Computed values

formula	space group	method	remark	computed energy band gap [eV]	observed
tantalum antimonide Ta7Sb	Im-3m, No. 229	DFT (r2SCAN)	-	0.00	-
manganese titanium oxide MnTi7O16	P-1, No. 2	DFT (r2SCAN)	-	2.04	-
cesium magnesium gold arsenide Cs2MgAuAs	P63/mmc, No. 194	DFT (r2SCAN)	-	0.96	-
cesium hafnium rhodium antimonide CsHf2Rh8Sb2	P4/mmm, No. 123	DFT (r2SCAN)	-	0.00	-
lithium barium copper phosphide Li3Ba4CuP4	P63/mmc, No. 194	r2SCAN+rVV10	-	0.70	-
magnesium cadmium sulfide MgCd3S4	Pm-3m, No. 221	r2SCAN+rVV10	-	0.70	-
lead oxide PbO	P4/ncc, No. 130	hybrid DFT (HSE06)	-	2.67	PbO (tetragonal alpha-PbO (litharge), P4/nmm): band gap = 1.8 eV (single crystal, reflectivity)
Lu4Ta12O35S	P1	r2SCANh	-	3.24	-
gallium titanium fluoride GaTiF6	P-1, No. 2	hybrid DFT (HSE06)	-	3.38	-
cesium silver chloride Cs2AgCl3	Pnma, No. 62	hybrid DFT (HSE06)	-	4.57	-
Ag4TeO4(SO4)	C2/c, No. 15	DFT (r2SCAN)	-	0.58	-
Na2Si4O9	P-1, No. 2	r2SCAN+rVV10	-	5.01	-
CaB2O4	P21, No. 4	hybrid DFT (HSE06)	-	8.33	-
Magnéli phase V5O9	-	DFT (r2SCAN)	-	0.00	band gap = 0.2 eV
V3(PO4)2	R-3m, No. 166	r2SCAN+U	-	2.96	-
KSc(CO3)2	R-3, No. 148	evGW0	-	8.16	-
GaReO4	C2/m	hybrid DFT (HSE06)	-	0.67	-
AgPbBiO2Te	P4/nmm, No. 129	r2SCAN+rVV10	-	0.53	-
SrLaGaZrO6	P21, No. 4	HSEsol	-	6.31	-
Cs2GeAs2	Ibam, No. 72	hybrid DFT (HSE06)	-	1.61	-
Ba2Al2GeO3	R32, No. 155	hybrid DFT (HSE06)	-	2.00	-
Pr7AuV4O16(AsO4)4	I-42m, No. 121	hybrid DFT (HSE06)	4f levels left out	2.86	-
Bi12SnO20	I23	DFT (r2SCAN)	-	2.85	band gap = 2.86 eV (powder, 295 K, diffuse reflectance)
Cs2TlAgCl6	Fm-3m	hybrid DFT (HSE06)	-	0.66	band gap = 2.0 eV